Computed values

We ran DFT-r2SCAN on Ag2PbS2 (I4_1/amd, tetragonal) and found that its directionally averaged hole effective mass (harmonic mean) is 0.313 mₑ. When Zn4Ag2Sc8MgLi (P2/m, monoclinic) is calculated with WC (remark: doubtful: it includes the strain energy of another functional's geometry), the formation energy is -0.2 eV per atom. When Cr2SrO5 (P2_1/m, monoclinic) (with the lattice vectors of SrV2O5) is calculated with DFT-HSE06 (remark: doubtful), the calculated energy gap is 1.8 eV. When Cu2Fe3Ni3 (Cmmm, orthorhombic) is calculated with PET-OMat-S (machine-learned potential), the formation energy is 0.0 eV per atom. When Pt2Ca3Sr2 (C2/m, monoclinic) is calculated with DFT-HSE06 (remark: without LO-TO splitting), the ω_max(Γ) is 207 cm-1. When La4Zr3TiBi2Sb2 (C2) is calculated with DFT-r2SCAN (remark: doubtful), the spin polarization near the Fermi level is -23.49 % and the highest spin magnetic moment among all atomic sites is 1.637 μB. We ran SevenNet-l3i5 (machine-learned potential) on Sc3Y3C2 (C2/m, monoclinic) (C2/m atomic arrangement with 61% mixed pairs) and found that its lowest ω_opt(Γ) (< 0 if imaginary) is 70.29 cm-1. We ran DFT-r2SCAN on TaCo2 (Fd-3m) (at 3 GPa) and found that its calculated energy gap is 0.0 eV. When Ni6Sc2B (Fm-3m, cubic) (+2.4% [110] uniaxial strain) is calculated with HSE12s, the electronic density of states near the Fermi level (within about 0.2 eV) is 0.455 states/eV per atom, the strain energy Es is -4.050 meV per atom and the σ_uniaxial (tensile > 0) is -0.640 GPa. When HfAg3F7 (Cm, monoclinic) (+1.2% [100] uniaxial strain) is calculated with DFT-r2SCAN, the largest Ag–ligand distance in the first coordination shell is 2.989 angstrom and the mean lateral strain ε_lat is -0.576 %. When Hg2Cd2MgTe5 (I-4m2, tetragonal) (+2% [001] uniaxial strain, lateral dimensions fixed) is calculated with MS2, the calculated energy gap is 0.4 eV. When C2H2N2S2 (Pbca, orthorhombic) (P = 4.5 GPa) is calculated with r2SCAN+D3(BJ), the lowest ω_opt(Γ) (< 0 if imaginary) is 48.77 cm-1. When SnSi6C2Ge5 (R3m, rhombohedral) (P = 6 GPa) is calculated with DFT-r2SCAN, the a-axis lattice constant is 3.688 angstrom, the c is 63.72 angstrom, the calculated density is 4.476 g cm⁻³, the nearest-neighbor distance averaged over all atoms is 2.166 angstrom, the distance from silicon to the closest atom in its first coordination shell is 1.866 angstrom and the largest Si–ligand distance in the first coordination shell is 2.341 angstrom. When Cs3RbOBr2 (Immm) is calculated with DSH, the calculated Eg (direct) is 3.707 eV. Experimentally, C29H23OP (Cc) has a volume of 10.57 Å³/atom (273 K, diffraction). We ran rVV10 on C29H23OP (Cc, monoclinic) and found that its cell volume per atom is 10 Å³ per atom. We ran PET-MAD-S 1.6+D3(BJ) (machine-learned potential) on CAl4Cl6O (R3m, rhombohedral) (P = 0.5 GPa) and found that its cell volume per atom is 25 Å³ per atom.